DFT results

At the GFN1-xTB (tight binding) level, α-titanium (P6₃/mmc, #194) ((0001) biaxial strain, ε = -0.8%) shows a volume of 18 Å³/atom. In experiments on unstrained Ti (P63/mmc), the volume is 17.66 Å³/atom (diffraction).
According to r²SCAN, HfV3N4 (P4/mmm) has a volume of 10 Å³/atom.
According to PBEsol, 3C-SiC (F-43m) (at 4 GPa) (remark: without LO-TO splitting) has a highest zone-center phonon frequency of 805 cm-1. When SiC (3C (zinc blende), F-43m) at ambient pressure is measured, the highest zone-centre phonon is 797.5 cm⁻¹ (292 K, FTIR reflectance).
At the LDA level, AgAl (I41/amd) (remark: without LO-TO splitting) shows a highest zone-center phonon frequency of 274 cm-1.
At the LDA level, B27 titanium monosilicide shows a density of states within about 0.2 eV of the Fermi level of 0.291 states/eV per atom.
According to PBE, B32 ZnLi has a density of states within about 0.4 eV of the Fermi level of 0.304 states/eV per atom.
At the PBEsol level, wurtzite indium antimonide (P6₃mc, #186) (Cmc2₁ starting structure) shows a volume of 35 Å³/atom. As measured, InSb (F-43m) has a volume of 34.12 Å³/atom (diffraction).
According to PBE, hexagonal diamond Si (P63/mmc) has a volume of 21 Å³/atom. As measured, Si (Fd-3m) has a volume of 20.02 Å³/atom (300 K, diffraction).
According to PBEsol, CuAu-ordered AlGaAs₂ (+0.8% uniaxial deformation along [001]) has an elastic constant C13 of 50.17 GPa, an elastic constant C33 of 109.5 GPa, an elastic constant C44 of 52.20 GPa, an energy relative to the unstrained cell of 0.339 meV/atom, a uniaxial stress, positive in tension of 0.608 GPa and a Poisson's ratio (Hill average) of 0.254.
At the PET-OMAD-S (machine-learned potential) level, SrMg2N2 (P-3m1) (+1.6% biaxial strain in the (0001) plane) shows a volume of 15 Å³/atom.
At the PBEsol level, Zn₂SrAs₂ (P3̄m1, #164) (remark: without LO-TO splitting) shows a highest zone-center phonon frequency of 197 cm-1.
At the PET-OMat-S (machine-learned potential) level, rock-salt CaSe (Fm-3m) (+2% biaxial strain in the (001) plane) shows an energy relative to the unstrained cell of 7.096 meV/atom and a mean in-plane stress, positive in tension of 2.053 GPa.
According to PBE, Cd₂STe (P4̄m2, #115) has a mean electron effective mass of 0.07 m_e.
According to PW91, AuGa2 (Fm-3m) has a density of states within about 0.2 eV of the Fermi level of 0.331 states/eV per atom and a mean Fermi velocity of 11.38 10⁵ m/s.
According to r2SCAN+D4, B1 sodium fluoride (-1% uniaxial deformation along [110]) has a mean electron effective mass of 0.57 m_e.
According to PBEsol, MoP (P-6m2) (at 16 GPa) has a change in volume of -5.838 %.
According to PBE, ε-Ti2N (P42/mnm) (+2.4% uniaxial strain along [110]) has a density of states within about 0.2 eV of the Fermi level of 0.487 states/eV per atom.
According to PET-OMAD-S (machine-learned potential), delafossite CuInO₂ has a shear modulus (Hill average) of 32.90 GPa, a Young's modulus (Hill average) of 91.15 GPa, an elastic constant C11 of 176.1 GPa, an elastic constant C12 of 80.08 GPa, an elastic constant C13 of 101.5 GPa and an elastic constant C33 of 332.3 GPa.
According to PBEsol, shandite Sn₂Ni₃S₂ (-2.4% uniaxial deformation along [0001]) has a lattice constant a of 5.473 Å, a lattice constant c of 12.72 Å, a density of 7.214 g/cm³, a mean distance to the nearest neighbour of 2.305 Å, a shortest distance from Sn to its first shell of neighbours of 2.643 Å and a longest distance from Sn to its first shell of neighbours of 2.779 Å. Measurements on unstrained Sn2Ni3S2 (R-3m) find a = 5.471, c = 13.209 Å (powder neutron diffraction at room temperature). Measurements on unstrained Sn2Ni3S2 (rhombohedral, R-3m) find a density of 6.97 g/cm³ (calculated from X-ray cell).
At the BLYP level, GaInScN₃ (P3m1, #156) ((0001) biaxial strain, ε = +1.5%) shows a volume of 12 Å³/atom.
According to PBEsol, AgPN2 (I-42d) (remark: without LO-TO splitting) has a highest zone-center phonon frequency of 1064 cm-1.
According to revPBE, L11 AgPt (R3̄m, #166) has a formation energy of 0.0 eV/atom.
At the PBEsol level, L11 NiCu (R-3m) shows a net magnetic moment of 0.1 μB/atom.
According to r²SCAN, Ta2HfC3 (I4/mmm) (on the lattice of Ta2NbC3) has a resistivity times mean free path, ρλ (along c) of 8.568 10⁻¹⁶ Ω m².